DFT results

Task: estimate the DFT-r2SCAN result for CsCuTc2O8 (P-3).
Answer: volume per atom 18 A^3/atom

Task: estimate the r2SCAN+rVV10 result for Ba2MnSe3 (Cmcm).
Answer: volume per atom 32 A^3/atom
When Ba2MnSe3 (Pnma) is measured, the volume is 30.18 Å³/atom (diffraction).